We ran TM on CN$_{5}$Zr$_{6}$ (space group P4/mmm) and found that its formation enthalpy is -1.75 eV atom⁻¹. We ran HSE on MoPbY (space group P4/nmm) and found that its theoretical bandgap energy is 0.00 eV. We ran GGA-PBEsol on Au$_{5}$F$_{8}$In (space group I$\bar{4}$m2) and found that its formation enthalpy is -1.00 eV atom⁻¹. We ran PET-OMat-S (machine-learned potential) on AgCuInSe$_{4}$Tl (space group I$\bar{4}$) and found that its modulus of rigidity (Hill average) is 16.38 GPa, its VRH-averaged elastic modulus E is 43.89 GPa, its largest normal-mode wavenumber at the simulation cell's Brillouin-zone center is 195.1 1/cm, its mixing energy relative to AgCuIn$_{2}$Se$_{4}$ and AgCuTl$_{2}$Se$_{4}$ in the I$\bar{4}$2m structure is -0.110 meV atom⁻¹, its ν$_{VRH}$ is 0.340 and its longitudinal sound speed in the polycrystalline material is 3.341 km/s. When Ir3Ga2Al (space group P4/mmm) is calculated with HSE, the mean atomic volume is 13.6 A^3/atom. We ran HISS on C$_{4}$O$_{6}$ (space group P2$_{1}$/c) (at 2 gigapascals) and found that its theoretical minimum direct band gap is 6.029 eV. We ran r²SCAN on potassium hexafluoroarsenate(V) (KAsF$_{6}$) (space group R$\bar{3}$) ([0001] axis strained uniaxially by -1.5%) and found that its strain energy E$_{s}$ is 0.430 meV atom⁻¹ and its uniaxial tensile stress (negative in compression) is -0.693 GPa. When Ru5Ni (space group P-6m2) (+3.6% uniaxial strain along [1-100]) is calculated with LDA, the theoretical bandgap energy is 0.00 eV. We ran GGA-PBEsol on GaIn4As3P2 (space group R3m) (at 3 GPa) and found that its theoretical bandgap energy is 0.00 eV. We ran r²SCAN on B19 IrW (space group Pmma) ((010)-plane biaxial strain: -0.75%) and found that its longest Ir–X distance (X = first-shell neighbor) is 2.790 angstrom and its lattice strain perpendicular to the (010) planes is 0.428 %. When zinc fluorotitanate (ZnTiF$_{6}$) (space group Fm$\bar{3}$m) ((001)-plane biaxial strain: -3%) is calculated with r²SCAN, the calculated density is 3.394 g/cm^3, the average distance from each atom to its closest neighbor is 1.857 angstrom, the d$_{min}$(F–first shell) is 1.839 angstrom, the longest F–X distance (X = first-shell neighbor) is 2.061 angstrom and the lattice strain perpendicular to the (001) planes is 1.304 %. We ran PET-OMAD-S (machine-learned potential) on Sr3BeN2O (space group P4/mmm) and found that its B$_{0}$ is 76 GPa. When Al$_{2}$InLuO$_{6}$ (space group P$\bar{3}$m1) is calculated with HSE, the theoretical bandgap energy is 4.38 eV. We ran GGA-PBEsol on Ge$_{2}$Si (space group Fm$\bar{3}$m) and found that its density of electronic states g(E) within roughly 0.2 eV on either side of the Fermi level is 0.495 states/eV per atom, its Fermi velocity averaged over the Fermi surface is 11.87 10⁵ m/s, its Drude ħω_p (rms average over x, y and z) is 10.34 eV and its direction-averaged resistivity scaling figure of merit (ρ$_{0λ}$) is 5.883 10⁻¹⁶ Ω m². We ran LDA on AgAlTiZn (space group Pmmm) and found that its formation enthalpy is -0.26 eV atom⁻¹. When B$_{3}$P$_{2}$Sb (space group P3m1) ((0001)-plane biaxial strain: -1.5%) is calculated with revTPSS, the strain energy E$_{s}$ is 6.917 meV atom⁻¹ and the avg. in-plane stress (+ = tension) is -5.358 GPa. We ran r²SCAN on BaInP (space group P3m1) and found that its lowest zone-center optical phonon frequency (negative if imaginary) is 88.95 1/cm, its average lattice thermal conductivity at 300 K is 3.306 W m⁻¹ K⁻¹, its phonon thermal conductivity κ$_{ph}$ in the plane normal to c at 300 K is 3.429 W m⁻¹ K⁻¹, its lattice contribution to the c-axis thermal conductivity at 300 K is 3.061 W m⁻¹ K⁻¹ and its average lattice thermal conductivity of the isotopically pure crystal at 300 K is 3.314 W m⁻¹ K⁻¹. When AgPt$_{5}$Ta$_{2}$ (space group P4/mmm) is calculated with r²SCAN, the mean atomic volume is 15.7 A^3/atom. When Cs3ClI2 (space group P-3m1) is calculated with TM, the theoretical minimum direct band gap is 3.976 eV. We ran HISS on AlGa$_{2}$Mo$_{3}$Sb$_{3}$ (space group Fmm2) ((100)-plane biaxial strain: -0.8%) and found that its density of electronic states g(E) within roughly 0.2 eV on either side of the Fermi level is 0.042 states/eV per atom, its strain energy E$_{s}$ is 2.902 meV atom⁻¹ and its avg. in-plane stress (+ = tension) is -3.544 GPa. We ran GGA-PBEsol on AuSn$_{2}$ (space group R$\bar{3}$m) ([11$\bar{2}$0], [0001] shear strain component = +1.5%) and found that its lowest zone-center optical phonon frequency (negative if imaginary) is 99.15 1/cm. When CaMgLaAg (space group P4mm) is calculated with r2SCAN+SOC, the mean atomic volume is 28.8 A^3/atom. In experiments on unstrained MoP (P-6m2), the volume is 14.35 Å³/atom (diffraction). We ran HSE on hexagonal molybdenum monophosphide ((11$\bar{2}$0)-plane biaxial strain: -1%) and found that its mean atomic volume is 13.9 A^3/atom. When BaPdAgGa (space group R3m) is calculated with MACE-MPA-0 (machine-learned potential), the elastic stiffness c44 is 12.26 GPa, the ν$_{VRH}$ is 0.328, the longitudinal sound speed in the polycrystalline material is 3.059 km/s, the transverse elastic wave velocity in the polycrystal is 1.546 km/s and the Debye temperature (elastic) is 174.6 K. We ran HSE on Br$_{5}$K$_{2}$STa (space group I4mm) and found that its theoretical bandgap energy is 2.69 eV. We ran MACE-MPA-0 (machine-learned potential) on Be$_{3}$SeTe$_{3}$Zn (space group Pm) and found that its B$_{0}$ is 63 GPa. We ran LDA+U on F$_{6}$SnSr (space group R$\bar{3}$m) and found that its mean atomic volume is 13.0 A^3/atom. When CuNiTaZn (space group F$\bar{4}$3m) is calculated with GGA-PBEsol, the elastic stiffness c44 is 105.2 GPa, the Drude ħω_p (rms average over x, y and z) is 3.271 eV, the direction-averaged resistivity scaling figure of merit (ρ$_{0λ}$) is 18.18 10⁻¹⁶ Ω m² and the ν$_{VRH}$ is 0.369. We ran GGA-PBEsol on CuF3 (space group P6322) (-3% biaxial strain in the (10-10) plane) (remark: without LO-TO splitting) and found that its highest Γ-point phonon frequency is 540 1/cm. We ran r²SCAN on CdSe$_{3}$Zn$_{2}$ (space group P3m1) (at 3 gigapascals) and found that its lowest zone-center optical phonon frequency (negative if imaginary) is 32.87 1/cm. We ran LDA on Co$_{3}$Ga$_{2}$Mn (space group P2/m) and found that its density of electronic states g(E) within roughly 0.4 eV on either side of the Fermi level is 0.739 states/eV per atom, its electron spin polarization in an energy window around E$_{F}$ is 32.27 % and its max. atomic spin moment m$_{s}$ is 2.845 Bohr magnetons. When Hf$_{5}$Pt$_{3}$ (space group P$\bar{4}$m2) ([001] axis strained uniaxially by +1%) is calculated with optPBE-vdW, the density of electronic states g(E) within roughly 0.2 eV on either side of the Fermi level is 0.747 states/eV per atom, the strain energy E$_{s}$ is 1.636 meV atom⁻¹ and the uniaxial tensile stress (negative in compression) is 2.602 GPa.